First-principles data

| formula | space group | system | measured | theory | remark | result |
|---|---|---|---|---|---|---|
| scandium orthotantalate | Pnc2, no. 30 | -1.6% [001] uniaxial strain | - | HSE06+D3(BJ) | - | calculated electronic band gap 5.23 eV |
| alpha-trisilicon tetranitride | - | (112̄0)-plane biaxial strain: -1.5% | Si3N4 (amorphous): electron mass 0.5 m_e (film, approximate value) | GFN1-xTB (tight binding) | - | m_e* 0.84 m_0 |
| MoSeTe | Amm2, no. 38 | - | - | rev-vdW-DF2 | - | calculated electronic band gap 0.56 eV |
| MoN₂Ti | P3m1, no. 156 | (0001)-plane biaxial strain: -3% | - | DFT-PBE | - | average volume per atom 9.5 Å3/atom |
| CaMoTe2Cl | I-4m2 | - | - | PET-OMat-S (machine-learned potential) | doubtful: it relaxed to a cell whose proportions differ from the given one's by over 8%; without LO-TO splitting | highest Γ-point phonon frequency 226 cm-1 |
| titanium orthosilicate | F4̄3m, no. 216 | - | Ti0.5Si0.5O2 (alloy): static permittivity 23 (sol-gel film calcined at 600 C, 0.5 kHz to 13 MHz, approximate) | DFT-PBE | - | static ε_r 5.0 |
| CdCo₂O₆Sn | R3, no. 146 | - | - | DFT-PBEsol | - | density 7.065 g/cc; average distance from each atom to its closest neighbor 1.940 Å; lattice constant a 5.100 Å; unit-cell edge length c 13.93 Å; ⟨d⟩ from the Co site to its 6 NNs 1.914 Å |
| Sr2TiSnO6 | P4/mmm | - | - | SevenNet-0 (machine-learned potential) | - | enthalpy of formation -2.70 eV/atom |
| CaPbSe₂ | P4/mmm, no. 123 | - | - | PET-OMAD-S (machine-learned potential) | - | average volume per atom 27.1 Å3/atom |
| ordered Si₀.₅Ge₀.₅ | P6̄m2, no. 187 | - | - | DFT-PBE | - | lattice constant a 3.954 Å; unit-cell edge length c 6.522 Å; density 3.787 g/cc; average distance from each atom to its closest neighbor 2.403 Å; d_min(Ge–first shell) 2.426 Å; longest Ge–X distance (X = first-shell neighbor) 2.501 Å |
| BiGaIn₂Se₆ | R3, no. 146 | - | - | HSE06@PBE | - | calculated electronic band gap 1.16 eV |
| PSN | P4/mmm, no. 123 | - | - | DFT-r2SCAN | doubtful | hole effective mass m_h* harmonically averaged over directions 0.498 m_0 |
| L10 iron palladium | P4/mmm, no. 123 | under 7.5 GPa pressure | FePd (P4/mmm) at ambient pressure: ordered moment 3.01 μB (for Fe, extrapolated from room temperature to 0 K, by neutron diffraction) | DFT-PBE | - | DOS within ~0.2 eV of E_F 0.643 states/eV per atom; average v_F 4.698 10⁵ m/s; spin polarization ratio near the Fermi energy -58.02 %; maximum site-projected spin moment 2.973 Bohr magnetons |
| GaIn₆SeTe₆ | R3m, no. 160 | (0001)-plane biaxial strain: +1% | - | DFT-PBEsol | - | lattice constant a 4.332 Å; unit-cell edge length c 72.73 Å; density 6.756 g/cc; average distance from each atom to its closest neighbor 3.020 Å; d_min(Se–first shell) 2.882 Å; longest Se–X distance (X = first-shell neighbor) 2.894 Å |
| ordered In₀.₂₅Ga₀.₇₅Se₀.₅S₀.₅ | P3m1, no. 156 | (0001)-plane biaxial strain: -0.75% | - | optB88-vdW | - | average volume per atom 25.2 Å3/atom |
| tetragonal germanium(IV) oxide | - | (001)-plane biaxial strain: +0.5% | unstrained GeO2 (P42/mnm): volume 9.22 Å³/atom (diffraction) | DFT-PBE | - | average volume per atom 9.8 Å3/atom |